LDA run on CdZn5 (space group P-62m, No. 189) finished: density of states within about 0.2 eV of the Fermi level = 0.324 states/eV per atom
r²SCAN run on Y3NiAl3Ge2 (space group P-62m, No. 189) finished: density of states within about 0.2 eV of the Fermi level = 0.466 states/eV per atom
LDA (VWN) run on URuIn5 (space group P4/mmm) (remark: not the ground state) finished: density of states within about 0.2 eV of the Fermi level = 1.325 states/eV per atom, spin polarisation near the Fermi level = 53.46 %, largest spin moment on one atom = 1.957 μB
MVS run on La3NiO (space group Pm-3m, No. 221) finished: density of states within about 0.2 eV of the Fermi level = 1.324 states/eV per atom
GGA-PBEsol run on Ba2SnBi2 (space group Immm, No. 71) finished: density of states within about 0.2 eV of the Fermi level = 0.514 states/eV per atom
HSE12s run on RuB (space group P-6m2), at 1.5 GPa finished: density of states within about 0.2 eV of the Fermi level = 0.197 states/eV per atom, mean Fermi velocity = 9.274 10⁵ m/s
GGA-PBEsol run on La2Ir4GeSi3 (space group P-4m2, No. 115), (001) biaxial strain, ε∥ = -3.6%, ε⊥ = 0 (remark: doubtful) finished: density of states within about 0.2 eV of the Fermi level = 0.564 states/eV per atom
r²SCAN run on ZrNbCN (space group Pmma, No. 51), biaxially strained by -0.5% in the (001) plane finished: density of states within about 0.2 eV of the Fermi level = 0.205 states/eV per atom, energy relative to the unstrained cell = 1.243 meV/atom, mean in-plane stress, positive in tension = -3.250 GPa
AM05 run on HfNb2In (space group P4/mmm) finished: density of states within about 0.2 eV of the Fermi level = 0.952 states/eV per atom
rMS-RPBEl run on FePdTi2 (space group P4/mmm, No. 123) finished: density of states within about 0.2 eV of the Fermi level = 0.883 states/eV per atom, mean Fermi velocity = 3.986 10⁵ m/s, spin polarisation near the Fermi level = 0.35 %, largest spin moment on one atom = 1.470 μB
GGA-PBEsol run on MoPd4 (space group I4/m, No. 87), biaxially strained by +2% in the (001) plane finished: density of states within about 0.2 eV of the Fermi level = 0.797 states/eV per atom, energy relative to the unstrained cell = 8.652 meV/atom, mean in-plane stress, positive in tension = 4.645 GPa
PBEsol+SOC run on Pb2CoVO6 (space group Fm-3m, No. 225), with the lattice vectors of Pb2CoNbO6 finished: density of states within about 0.2 eV of the Fermi level = 0.529 states/eV per atom, largest spin moment on one atom = 2.592 μB, largest orbital moment on one atom, in size = 0.118 μB
r2SCAN+SOC run on AuIn2BiSe2 (space group I-4m2, No. 119) finished: density of states within about 0.2 eV of the Fermi level = 0.100 states/eV per atom
MS-PBEl run on Ta3Ir2PdGaAl2 (space group Amm2, No. 38) finished: density of states within about 0.2 eV of the Fermi level = 0.487 states/eV per atom
HSE12s run on Sn2ZrS4Te2 (space group P-3m1, No. 164), uniaxial strain ε = -2.25% along [11-20] finished: density of states within about 0.2 eV of the Fermi level = 0.201 states/eV per atom
WC run on BaCa2Sn (space group Cmcm) finished: density of states within about 0.2 eV of the Fermi level = 0.568 states/eV per atom
r²SCAN run on Au4CuBi4 (space group I-42m, No. 121), at a pressure of 2 GPa finished: density of states within about 0.2 eV of the Fermi level = 0.449 states/eV per atom
HSE run on YRu3AlSb (space group P-6m2, No. 187) (remark: doubtful) finished: density of states within about 0.2 eV of the Fermi level = 0.459 states/eV per atom
WC run on Nb5Zn (space group P4/mmm), on the lattice of Zr5Zn (remark: doubtful: a control may not isolate what it is meant to, or may not be quite as described) finished: density of states within about 0.2 eV of the Fermi level = 1.446 states/eV per atom
HLE17 run on La6InGa (space group P-6m2), at 2 GPa finished: density of states within about 0.2 eV of the Fermi level = 2.065 states/eV per atom
r2SCAN+D3(BJ) run on GaAlAs2 (space group P63mc) (remark: doubtful) finished: density of states within about 0.2 eV of the Fermi level = 0.067 states/eV per atom
rev-vdW-DF2 run on AlB2-type tantalum diboride, with the lattice vectors of MoB2 finished: density of states within about 0.2 eV of the Fermi level = 0.332 states/eV per atom, mean Fermi velocity = 8.840 10⁵ m/s, shear modulus (Hill average) = 204.0 GPa, Young's modulus (Hill average) = 510.4 GPa, elastic constant C11 = 672.6 GPa, elastic constant C12 = 155.9 GPa [lab value: unstrained TaB2 (P6/mmm): shear modulus 228 GPa (powder), Young's modulus 478 GPa (ceramic, 298 K, extrapolated to zero porosity)]
r²SCAN run on YLu2Hg3 (space group P4/mmm, No. 123) finished: density of states within about 0.2 eV of the Fermi level = 0.637 states/eV per atom
r²SCAN run on Cs2RuCl5Br (space group I4mm, No. 107), +1.5% [100] uniaxial strain, lateral dimensions fixed finished: density of states within about 0.2 eV of the Fermi level = 0.556 states/eV per atom, spin polarisation near the Fermi level = -100 %, largest spin moment on one atom = 1.509 μB, energy relative to the unstrained cell = 0.216 meV/atom, uniaxial stress, positive in tension = 0.329 GPa